{"compound": "Ba2MgTeO6", "space_group": "Fm-3m", "method": "PBEsol", "remark": "without LO-TO splitting", "highest optical phonon frequency at Γ [cm-1]": 714, "expt.": "highest zone-centre phonon 724 cm⁻¹ (powder, Raman)"}
{"compound": "SrScSn", "space_group": "P4/nmm", "method": "PET-OMAD-S (machine-learned potential)", "atomic volume [Å^3/atom]": 30.0}
{"compound": "Hg₄Si₃GeSe₄", "space_group": "Cm, No. 8", "method": "PBEsol", "D_calc [g cm⁻³]": 7.797, "⟨dNN⟩ [Å]": 2.619, "unit-cell parameter a [Å]": 10.77, "unit-cell parameter b [Å]": 7.067, "cell parameter along the c axis [Å]": 7.133, "lattice angle β of the conventional cell [deg]": 90.25}
{"compound": "AuGeAs", "space_group": "R3m, No. 160", "method": "HLE16", "orientationally averaged effective hole mass (harmonic average) [mₑ]": 0.150}
{"compound": "epsilon-Ag₃Sn", "system": "-0.75% uniaxial strain along [010]", "method": "PET-MAD-S 1.6 (machine-learned potential)", "lowest zone-center optical phonon frequency (negative if imaginary) [cm-1]": 54.71}
{"compound": "KMg₄SbBi₂", "space_group": "P4/mmm, No. 123", "method": "r2SCAN", "electron effective mass m* [mₑ]": 0.40}
{"compound": "Ba₂ZrSnO₆", "space_group": "P4/mmm, No. 123", "method": "HSE06", "computed Eg (direct) [eV]": 4.359, "expt.": "BaZr0.5Sn0.5O3 (alloy, Pm-3m): band gap 4.2 eV (UV-vis diffuse reflectance at room temperature)"}
{"compound": "Ga2AlAs3", "space_group": "P3m1", "system": "+1.2% biaxial strain in the (0001) plane", "method": "PBEsol", "computed Eg (direct) [eV]": 0.489}
{"compound": "B4PAsSb2", "space_group": "Amm2", "system": "+1.5% biaxial strain in the (010) plane, other dimensions held", "method": "B3LYP", "computed bandgap [eV]": 1.97}
{"compound": "InGa₃N₄", "space_group": "Amm2, No. 38", "method": "PBEsol", "ΔHf [eV atom⁻¹]": -0.38}
{"compound": "ScIrSi3", "space_group": "I4mm", "system": "on the lattice of YIrSi3", "method": "r2SCAN", "lowest zone-center optical phonon frequency (negative if imaginary) [cm-1]": 49.53}
{"compound": "K₅Li₃O₄", "space_group": "P4̄3m, No. 215", "method": "PBEsol", "remark": "doubtful", "orientationally averaged effective hole mass (harmonic average) [mₑ]": 6.732}
{"compound": "YPdAu4", "space_group": "R3m", "method": "PBEsol", "density of electronic states g(E) within roughly 0.2 eV on either side of the Fermi level [states/eV per atom]": 0.476, "directionally averaged bare plasma frequency [eV]": 4.090, "Drude ħω_p (ab-plane component) [eV]": 4.305, "intraband plasma energy for polarisation parallel to the c axis [eV]": 3.622, "bulk resistivity × MFP, directional mean [10⁻¹⁶ Ω m²]": 15.55, "ρ0λ within the basal plane [10⁻¹⁶ Ω m²]": 14.43}
{"compound": "Pd4PtAg4", "space_group": "I4/mmm", "method": "LDA", "remark": "doubtful: it includes the strain energy of another functional's geometry", "enthalpy of mixing ΔH_mix from the I4/mmm end members Pd₅Ag₄ and Pt₅Ag₄ [meV atom⁻¹]": -7.918}
{"compound": "ilmenite-type MgGeO3", "space_group": "R-3", "system": "-3% biaxial strain in the (10-10) plane", "method": "r2SCAN", "remark": "without LO-TO splitting", "highest optical phonon frequency at Γ [cm-1]": 763, "expt.": "unstrained MgGeO3 (R-3): highest zone-centre phonon 722 cm⁻¹ (powder, Raman and infrared spectroscopy)"}
{"compound": "Au2HgTe2", "space_group": "Pmmn", "method": "PBEsol", "computed bandgap [eV]": 0.00}
{"compound": "NaIH₆", "space_group": "R3̄m, No. 166", "method": "PBEsol+SOC", "remark": "without LO-TO splitting", "highest optical phonon frequency at Γ [cm-1]": 1570}
{"compound": "Zr₂TiGa", "space_group": "P4/mmm, No. 123", "system": "on the lattice of Zr2TiSn", "method": "WC", "remark": "doubtful", "average electron speed at the Fermi level [10⁵ m/s]": 2.404}
{"compound": "Zr₆AgGa", "space_group": "Pm3̄, No. 200", "method": "PBEsol", "density of electronic states g(E) within roughly 0.2 eV on either side of the Fermi level [states/eV per atom]": 0.913, "polycrystalline shear modulus in the Voigt-Reuss-Hill approximation [GPa]": 56.91, "polycrystalline Young's modulus (Hill) [GPa]": 146.0, "elastic stiffness c11 [GPa]": 212.3, "elastic stiffness c12 [GPa]": 61.62, "elastic stiffness c44 [GPa]": 47.11}
{"compound": "Cd5SSe4", "space_group": "R3m", "method": "LDA", "orientationally averaged effective hole mass (harmonic average) [mₑ]": 0.125, "polycrystalline shear modulus in the Voigt-Reuss-Hill approximation [GPa]": 16.82, "polycrystalline Young's modulus (Hill) [GPa]": 45.99, "elastic stiffness c11 [GPa]": 85.24, "elastic stiffness c12 [GPa]": 46.10}
{"compound": "delafossite AgInO2", "space_group": "R-3m", "system": "+1.2% uniaxial strain along [1-100]", "method": "HSEsol", "remark": "without LO-TO splitting", "highest optical phonon frequency at Γ [cm-1]": 636, "expt.": "unstrained AgInO2 (3-layer polytype, R-3m): highest zone-centre phonon 614 cm⁻¹ (powder, Raman)"}
{"compound": "ScNbS₄", "space_group": "P2/c, No. 13", "method": "r2SCAN", "ΔHf [eV atom⁻¹]": -1.40}
{"compound": "AgCo4Sn", "space_group": "F-43m", "method": "optB86b-vdW", "ΔHf [eV atom⁻¹]": 0.21}
{"compound": "InAl₄P₅", "space_group": "Imm2, No. 44", "method": "MACE-MPA-0 (machine-learned potential)", "compression modulus [GPa]": 91}